Calculated properties

- SnPbSi6C4Ge4 (Amm2): GFN1-xTB (tight binding) density of electronic states g(E) within roughly 0.4 eV on either side of the Fermi level 0.220 states/eV per atom
- Ni2GaSnAl (Cm): mBEEF density of electronic states g(E) within roughly 0.4 eV on either side of the Fermi level 0.245 states/eV per atom
- Y3TiCo8 (R3m), under an applied pressure of 5 GPa: DFT (r2SCAN) (remark: doubtful: the average over energy may be far from the value at the Fermi level itself, and can even change the other way) density of electronic states g(E) within roughly 0.4 eV on either side of the Fermi level 0.821 states/eV per atom
- Y12InSn3 (P4/mmm): optB88-vdW density of electronic states g(E) within roughly 0.4 eV on either side of the Fermi level 1.278 states/eV per atom
- Rh8Li3ZnGe4 (I4/mmm): GAM density of electronic states g(E) within roughly 0.4 eV on either side of the Fermi level 0.294 states/eV per atom
- NbMoW2Ru4Co8 (I4mm), under an applied pressure of 7.5 GPa: DFT (LDA) density of electronic states g(E) within roughly 0.4 eV on either side of the Fermi level 0.880 states/eV per atom
- Rh5RuAl6 (Cmmm): DFT (PBEsol) density of electronic states g(E) within roughly 0.4 eV on either side of the Fermi level 0.179 states/eV per atom, polycrystalline shear modulus in the Voigt-Reuss-Hill approximation 123.7 GPa, Hill Young's modulus EH 311.5 GPa, Voigt-Reuss-Hill Poisson ratio ν_VRH 0.259, vL (polycrystal) 6.803 km/s, transverse acoustic velocity vT in polycrystalline form 3.881 km/s
- V3NbHf2N6 (P3m1), on the lattice of Cr3NbHf2N6: DFT (r2SCAN) density of electronic states g(E) within roughly 0.4 eV on either side of the Fermi level 0.567 states/eV per atom
- PtNiSi2 (Pm), +0.8% (001) biaxial strain: DFT (PBEsol) density of electronic states g(E) within roughly 0.4 eV on either side of the Fermi level 0.277 states/eV per atom, strain-induced change in total energy 1.481 meV per atom, average in-plane stress (tensile positive) 2.252 GPa
- Hf2MnPt9 (P4/mmm), AFM stacking of FM (001) layers: DFT (PBEsol) density of electronic states g(E) within roughly 0.4 eV on either side of the Fermi level 0.505 states/eV per atom, maximum spin magnetic moment on a single atom 3.959 Bohr magnetons, E − EFM (FM-initialized reference) -9.52 meV per Mn atom
- Hf3Zr2TaN6 (P3m1): hybrid DFT (HSE06) density of electronic states g(E) within roughly 0.4 eV on either side of the Fermi level 0.219 states/eV per atom
- Pt2Ni3TiAl6 (Amm2): DFT (r2SCAN) (remark: doubtful: the average over energy may be far from the value at the Fermi level itself, and can even change the other way) density of electronic states g(E) within roughly 0.4 eV on either side of the Fermi level 0.438 states/eV per atom
- Ta3Nb4Fe (P4/mmm), spins alternating (110) planes: mBEEF density of electronic states g(E) within roughly 0.4 eV on either side of the Fermi level 1.128 states/eV per atom, maximum spin magnetic moment on a single atom 1.655 Bohr magnetons
- NpGa3 (P4/mmm), uniaxial strain ∥ [110]: +0.75%: HSEsol (remark: not the ground state) density of electronic states g(E) within roughly 0.4 eV on either side of the Fermi level 0.340 states/eV per atom, maximum spin magnetic moment on a single atom 3.509 Bohr magnetons; vs experimental value: unstrained NpGa3 (Pm-3m): ordered moment = 1.5 μB (for Np, Mössbauer spectroscopy)
- ordered CaNbSn0.5Ge0.5 (Cmcm), +1% [010] uniaxial strain, lateral dimensions fixed: hybrid DFT (HSE06) density of electronic states g(E) within roughly 0.4 eV on either side of the Fermi level 0.522 states/eV per atom, strain-induced change in total energy 0.662 meV per atom, uniaxial stress (+ tensile, − compressive) 0.897 GPa
- TiGe3S4Se4 (P3m1), under an applied pressure of 1 GPa: rev-vdW-DF2 density of electronic states g(E) within roughly 0.4 eV on either side of the Fermi level 0.275 states/eV per atom
- CaUSi4 (I-4m2): DFT (PBEsol) density of electronic states g(E) within roughly 0.4 eV on either side of the Fermi level 1.166 states/eV per atom, spin polarisation of the electronic states near the Fermi level 37.13 %, maximum spin magnetic moment on a single atom 1.626 Bohr magnetons, ΔE vs. Pmma order 11.46 meV per atom
- ZrPt3Se5Te3 (P3m1): hybrid DFT (HSE06) density of electronic states g(E) within roughly 0.4 eV on either side of the Fermi level 0.211 states/eV per atom
- Mo2Re2S5TeSe2 (Pm): r²SCAN+D3(BJ) density of electronic states g(E) within roughly 0.4 eV on either side of the Fermi level 0.420 states/eV per atom
- ZrTaSn2Te8 (P2/m): HSE06+D3(BJ) density of electronic states g(E) within roughly 0.4 eV on either side of the Fermi level 0.288 states/eV per atom
- Y2Pt4PbGa (P312): DFT (PBEsol) density of electronic states g(E) within roughly 0.4 eV on either side of the Fermi level 0.484 states/eV per atom, ΔE vs. P-3m1 order -19.01 meV per atom
- ordered Ta0.5Nb0.5O2 (Pmn21): DFT (PBEsol) density of electronic states g(E) within roughly 0.4 eV on either side of the Fermi level 0.427 states/eV per atom
- ordered Hf0.5Zr0.5Ni2 (P-3m1): hybrid DFT (HSE06) density of electronic states g(E) within roughly 0.4 eV on either side of the Fermi level 0.551 states/eV per atom
- Ir2NiRhAl2 (P4mm), under an applied pressure of 5 GPa: revTPSS density of electronic states g(E) within roughly 0.4 eV on either side of the Fermi level 0.885 states/eV per atom
- VFeAs2 (Pmc21), moments aligned in the same direction: TM density of electronic states g(E) within roughly 0.4 eV on either side of the Fermi level 0.743 states/eV per atom, spin polarisation of the electronic states near the Fermi level -9.77 %, maximum spin magnetic moment on a single atom 1.262 Bohr magnetons
- alpha-CV2, under an applied pressure of 5 GPa: hybrid DFT (HSE06) density of electronic states g(E) within roughly 0.4 eV on either side of the Fermi level 0.336 states/eV per atom
- V4CoNi3Si4 (Pmm2), under an applied pressure of 2 GPa: DFT (r2SCAN) density of electronic states g(E) within roughly 0.4 eV on either side of the Fermi level 0.563 states/eV per atom
- Ta4VW (P4mm): hybrid DFT (HSE06) density of electronic states g(E) within roughly 0.4 eV on either side of the Fermi level 0.976 states/eV per atom
- Sr2CaLaNi8 (R3m): BEEF-vdW density of electronic states g(E) within roughly 0.4 eV on either side of the Fermi level 0.755 states/eV per atom
- Zr2PdAuGa2 (P3m1), P3m1-ordered, unlike-pair fraction 25%: DFT (PBEsol) density of electronic states g(E) within roughly 0.4 eV on either side of the Fermi level 0.544 states/eV per atom, energy relative to the P-3m1 ordering with 25% unlike pairs -1.155 meV per atom
- Sr3Sc2TiO9 (P-3m1): DFT (PBEsol) density of electronic states g(E) within roughly 0.4 eV on either side of the Fermi level 0.671 states/eV per atom
- Fe2Si (P-3m1), magnetic ordering: ferromagnetic: DFT (LDA) density of electronic states g(E) within roughly 0.4 eV on either side of the Fermi level 0.753 states/eV per atom, spin polarisation of the electronic states near the Fermi level 9.06 %, maximum spin magnetic moment on a single atom 2.380 Bohr magnetons